{"compound": "K2Ag2TiS4", "space_group": "C2", "method": "PBEsol", "cell volume per atom [Å3/atom]": 25}
{"compound": "rhombohedral Na2LiCu3Ge6", "space_group": "R32, rhombohedral", "method": "PBEsol", "cell volume per atom [Å3/atom]": 21}
{"compound": "ZnVAlO4", "space_group": "Imma", "system": "spins alternating (110) planes", "method": "PBEsol", "cell volume per atom [Å3/atom]": 10}
{"compound": "tetragonal Pb6CdSe7", "space_group": "I4/mmm, tetragonal", "method": "PBEsol", "cell volume per atom [Å3/atom]": 28}
{"compound": "Lu2Zn3Si", "space_group": "Fmmm", "method": "HISS", "cell volume per atom [Å3/atom]": 19}
{"compound": "tetragonal Cs2RuCl5Br", "space_group": "I4mm, tetragonal", "system": "under uniaxial strain of +0.75% in the [100] direction", "method": "r2SCAN", "cell volume per atom [Å3/atom]": 31}
{"compound": "cubic caesium lead bromide", "system": "under uniaxial strain of +0.5% in the [110] direction", "method": "r2SCAN", "cell volume per atom [Å3/atom]": 42, "experimental value": "unstrained CsPbBr3 (Pm-3m): volume = 40.45 Å³/atom (diffraction)"}
{"compound": "tetragonal GST-124", "space_group": "I-4m2, tetragonal", "method": "r2SCAN", "cell volume per atom [Å3/atom]": 32}
{"compound": "monoclinic RuMo3", "space_group": "P21/m, monoclinic", "method": "r2SCAN", "cell volume per atom [Å3/atom]": 15}
{"compound": "trigonal ordered Al0.5Ga0.5N", "space_group": "P-3m1, trigonal", "method": "PBEsol", "cell volume per atom [Å3/atom]": 9}
{"compound": "ZrPt5Ag2", "space_group": "I4/mmm", "method": "OFR2", "cell volume per atom [Å3/atom]": 16}
{"compound": "tetragonal Cs2MgH4", "space_group": "I4/mmm, tetragonal", "method": "r2SCAN", "cell volume per atom [Å3/atom]": 20, "experimental value": "Cs2MgH4 (Pnma): volume = 23.59 Å³/atom (diffraction)"}
{"compound": "orthorhombic CZSiS", "space_group": "Pmn21, orthorhombic", "system": "under uniaxial strain of +1.5% in the [001] direction", "method": "r2SCAN", "cell volume per atom [Å3/atom]": 18, "experimental value": "unstrained Cu2ZnSiS4 (Pmn21): volume = 18.26 Å³/atom (296 K, diffraction)"}
{"compound": "MnAl2TiO6", "space_group": "R3", "system": "+1% biaxial strain in the (0001) plane", "method": "SevenNet-l3i5 (machine-learned potential)", "remark": "not the ground state", "cell volume per atom [Å3/atom]": 10}
{"compound": "rhombohedral Ga6BAs7", "space_group": "R3m, rhombohedral", "method": "PBEsol", "cell volume per atom [Å3/atom]": 21}
{"compound": "hexagonal Hf5Ga3", "space_group": "P63/mcm, hexagonal", "system": "(0001) biaxial strain, ε = -0.8%", "method": "SevenNet-0 (machine-learned potential)", "cell volume per atom [Å3/atom]": 20, "experimental value": "unstrained Hf5Ga3 (P63/mcm): volume = 19.48 Å³/atom (diffraction)"}
{"compound": "FeNiTi2O6", "space_group": "R3", "method": "SCAN+rVV10", "cell volume per atom [Å3/atom]": 10}
{"compound": "rhombohedral Pb4Sn4SeTe7", "space_group": "R3m, rhombohedral", "method": "r2SCAN", "cell volume per atom [Å3/atom]": 33}
{"compound": "Sn5Ge6C", "space_group": "Pm", "method": "PBEsol", "cell volume per atom [Å3/atom]": 25}
{"compound": "cubic Ca2Pt", "space_group": "Fm-3m, cubic", "method": "r2SCAN", "cell volume per atom [Å3/atom]": 28}
{"compound": "orthorhombic ordered MgSe0.5Te0.5", "space_group": "Pmc21, orthorhombic", "system": "ordering with Pm symmetry, 67% of pairs unlike", "method": "PBEsol", "cell volume per atom [Å3/atom]": 30}
{"compound": "tetragonal Nb2Ta5", "space_group": "I4/mmm, tetragonal", "method": "PBEsol", "cell volume per atom [Å3/atom]": 18}
{"compound": "Co9InSn2", "space_group": "P4/mmm", "method": "PBEsol", "cell volume per atom [Å3/atom]": 12}
{"compound": "Sr3Bi2O4Te2", "space_group": "R-3m", "method": "r2SCAN+D3(BJ)", "cell volume per atom [Å3/atom]": 22}
{"compound": "ilmenite-type CuVO3", "space_group": "R-3", "method": "r2SCAN", "cell volume per atom [Å3/atom]": 10}
{"compound": "tetragonal TbCuAs2", "space_group": "P4/nmm, tetragonal", "method": "SevenNet-l3i5 (machine-learned potential)", "cell volume per atom [Å3/atom]": 19, "experimental value": "volume = 18.83 Å³/atom (293 K, diffraction)"}
{"compound": "rhombohedral Sb2Se2Te", "space_group": "R-3m, rhombohedral", "system": "at 2 gigapascals", "method": "optB88-vdW", "cell volume per atom [Å3/atom]": 28, "experimental value": "Sb2Se2Te (R3m) at ambient pressure: volume = 28.79 Å³/atom (diffraction)"}
{"compound": "α-NbPd3", "method": "PET-MAD-S 1.6 (machine-learned potential)", "cell volume per atom [Å3/atom]": 15, "experimental value": "volume = 14.90 Å³/atom (diffraction)"}
{"compound": "trigonal Ca2Au2AsSb", "space_group": "P3m1, trigonal", "method": "r2SCAN", "cell volume per atom [Å3/atom]": 24}
{"compound": "orthorhombic WSiO4", "space_group": "Pmmm, orthorhombic", "system": "ordering with Pmm2 symmetry, 50% of pairs unlike", "method": "r2SCAN", "cell volume per atom [Å3/atom]": 10}
{"compound": "Cu4PbSiS4Se2", "space_group": "Cm", "method": "PBEsol", "cell volume per atom [Å3/atom]": 20}
{"compound": "monoclinic Na2ScSbSe2S2", "space_group": "P2/m, monoclinic", "method": "PET-MAD-S 1.6 (machine-learned potential)", "cell volume per atom [Å3/atom]": 23}